Computed values

triclinic SrLiAuGeS$_2$Se$_2$ in No. 1 by r2SCAN (remark: doubtful) → static permittivity 13
tetragonal Zr$_4$Ta$_4$HgAu$_3$ in No. 107 by r2SCAN+D3(BJ)-ATM → energy of formation -0.3 eV per atom
SrYAgSe3 in Cmcm by HSE06 → calculated band gap 2.2 eV
hexagonal CdMoN$_2$ in No. 186 by PET-OMat-S (machine-learned potential) → energy of formation -0.1 eV per atom
W4GeSi7 in P4mm by MS-PBEl → energy of formation -0.2 eV per atom
tetragonal HfThCl$_8$ in No. 119, (110) in-plane biaxial strain of +1.5% by r2SCAN+D3(BJ)-ATM → calculated band gap 3.8 eV
rhombohedral HgSnCl$_6$ in No. 148 by LDA → elastic constant C13 27.88 GPa, elastic constant C33 61.46 GPa, elastic constant C44 11.89 GPa, Poisson's ratio (Hill average) 0.346, longitudinal speed of sound in a polycrystal 3.394 km/s, transverse speed of sound in a polycrystal 1.645 km/s
Cs$_2$AgBiBr$_6$ double perovskite by PBEsol (remark: without LO-TO splitting) → top optical phonon 175 cm⁻¹ [experiment: highest zone-centre phonon 177 cm⁻¹ (by Raman spectroscopy, on a single crystal)]